{"formula": "hexagonal LiSnSr", "sg": "P63/mmc, no. 194", "case": "(0001) in-plane biaxial strain of +0.5%", "xc": "TPSS", "energy relative to the unstrained cell [meV/atom]": 0.345, "mean in-plane stress, positive in tension [GPa]": 0.394}
{"formula": "monoclinic GePS3", "sg": "Pc, no. 7", "case": "in the SnPS3 lattice", "xc": "r²SCAN", "electron effective mass [electron masses]": 0.80}
{"formula": "orthorhombic AgF2Li", "sg": "Pmn21, no. 31", "xc": "PBE0@PBE", "computed smallest direct gap [eV]": 4.236}
{"formula": "orthorhombic O2Zr", "sg": "Pca21, no. 29", "case": "uniaxial strain ∥ [010]: +3%", "xc": "GGA-PBE", "lattice constant a [Å]": 5.279, "lattice constant b [Å]": 5.256, "lattice constant c [Å]": 5.092, "density [g/cm³]": 5.792, "mean distance to the nearest neighbour [Å]": 2.099, "shortest distance from Zr to its first shell of neighbours [Å]": 2.075, "expt.": "O2Zr (Pca21): a = 5.26, b = 5.068, c = 5.077 Å (diffraction, on the paper's own axes); unstrained O2Zr (α, P21/c): density = 5.68 g/cm³"}
{"formula": "wurtzite GaSb", "case": "-1.5% strain along the [0001] axis, no transverse cell relaxation", "xc": "MACE-MPA-0+D3(BJ) (machine-learned potential)", "remark": "without LO-TO splitting", "highest zone-center phonon [cm⁻¹]": 220, "expt.": "unstrained GaSb (zinc blende, F-43m): highest zone-centre phonon = 225.6 cm⁻¹ (Raman scattering)"}
{"formula": "orthorhombic ordered Ga0.25Al0.75As", "sg": "Amm2, no. 38", "xc": "GFN1-xTB (tight binding)", "volume [Å³ per atom]": 22}
{"formula": "WMoSi4", "sg": "P2", "xc": "PET-OMat-S (machine-learned potential)", "formation energy [eV per atom]": -0.4}
{"formula": "tetragonal ordered Sn0.5Ge0.5Se0.5Te0.5", "sg": "P4mm, no. 99", "xc": "GGA-PBEsol", "volume [Å³ per atom]": 27}
{"formula": "orthorhombic ordered ZrSi0.5Ge0.5", "sg": "Immm, no. 71", "case": "in the Ti2SiGe lattice", "xc": "r²SCAN", "mean distance to the nearest neighbour [Å]": 2.615, "mean distance from the Zr site to its 12 nearest neighbours [Å]": 2.801}
{"formula": "wurtzite InSb", "sg": "P63mc", "xc": "GGA-PBE", "remark": "without LO-TO splitting", "highest zone-center phonon [cm⁻¹]": 166, "expt.": "InSb (F-43m): highest zone-centre phonon = 184.8 cm⁻¹"}
{"formula": "VPtNi", "sg": "Imm2", "case": "-1% uniaxial strain along [100]", "xc": "SCAN", "density of states within about 0.2 eV of the Fermi level [states/eV per atom]": 0.705, "mean Fermi velocity [10⁵ m/s]": 3.994}
{"formula": "monoclinic ordered SnS0.75Se0.75Te0.5", "sg": "Pm, no. 6", "xc": "PBE+D3(BJ)", "volume [Å³ per atom]": 26}
{"formula": "rhombohedral ordered HgS0.8Se0.2", "sg": "R3m, no. 160", "xc": "PET-OMAD-S (machine-learned potential)", "elastic constant C44 [GPa]": 11.70}
{"formula": "orthorhombic O6SbSn2V", "sg": "Amm2, no. 38", "xc": "GGA-PBE", "volume [Å³ per atom]": 18}
{"formula": "Mo2SSe3", "case": "sheet, +4% uniaxial strain along a shortest lattice vector, other dimensions held", "xc": "GGA-PBE", "energy relative to the unstrained cell [meV/atom]": 15.38, "uniaxial stress, positive in tension [N/m]": 3.907}
{"formula": "rhombohedral Sb2Se2Te", "sg": "R3m, no. 160", "xc": "SevenNet-l3i5 (machine-learned potential)", "remark": "doubtful: it includes the strain energy of another functional's geometry", "formation energy [eV per atom]": -0.2}